Computed values

According to r2SCAN0, As1 Na2 P1 S4 in No. 1 (+2% axial strain in the [001] direction) has a calculated Eg^dir of 3.201 eV. At the r2SCAN+D3(BJ) level, GaAlAs2 in P3m1 (+0.5% biaxial strain in the (0001) plane) shows a calculated Eg^dir of 1.199 eV. According to DFT (LDA), As2 Au3 H3 La3 Sb1 in No. 146 has a calculated Eg^dir of 0.346 eV. According to DFT-HSE06, Ca1 H6 Zr1 in No. 225 has a calculated Eg^dir of 3.682 eV and a harmonic average of the effective mass of holes over crystal directions of 0.921 m₀. At the DFT-PBEsol level, GeSi5C6 in P-4m2 (on the lattice of SnSi5C6) shows a calculated Eg^dir of 1.325 eV. According to DFT-HSE06, Cd1 F4 Rb2 in No. 139 has a calculated Eg^dir of 6.961 eV. According to DFT-HSE06, Ge2 Si3 Sn1 in No. 119 (-3.6% uniaxial deformation along [001], cell otherwise fixed) has a calculated Eg^dir of 0.640 eV, an E_strain of 12.92 meV/atom and a uniaxial stress (tension positive) of -5.002 GPa. At the DFT-HSE06 level, zinc-blende BP in No. 216 (+2% axial strain in the [110] direction) shows a calculated Eg^dir of 4.085 eV. In the lab, BP (F-43m) shows a smallest direct gap of 4.25 eV (film, photo- and electroreflectance). At the TASK level, F5 Ga1 In2 in No. 107 (+1% axial strain in the [110] direction) shows a calculated Eg^dir of 4.516 eV. At the DFT-PBEsol level, Ge1 O4 Zr1 in No. 65 (-0.75% isotropic strain within the (001) plane) shows a calculated Eg^dir of 1.367 eV. At the HSEsol level, Bi1 K1 Li2 in No. 59 shows a calculated Eg^dir of 0.802 eV. At the B1WC level, K1 Li1 O2 Zn1 in No. 156 shows a calculated Eg^dir of 3.213 eV. According to DFT-HSE06, Bi2 Na1 O6 Ta1 in No. 146 (-1.5% isotropic strain within the (10-10) plane) has a calculated Eg^dir of 4.278 eV. At the DFT-r2SCAN level, Cd1 Mg2 O3 in No. 164 (-0.8% isotropic strain within the (10-10) plane) shows a calculated Eg^dir of 2.889 eV. According to DFT-HSE06, Mg1 O1 in No. 160 has a calculated Eg^dir of 5.229 eV. As measured, Mg1 O1 (rock salt, Fm-3m) has a band gap of 7.83 eV. According to GLLB-SC, Sc2AlN3 in P-3m1 (+1.6% biaxial strain in the (0001) plane) has a calculated Eg^dir of 3.137 eV.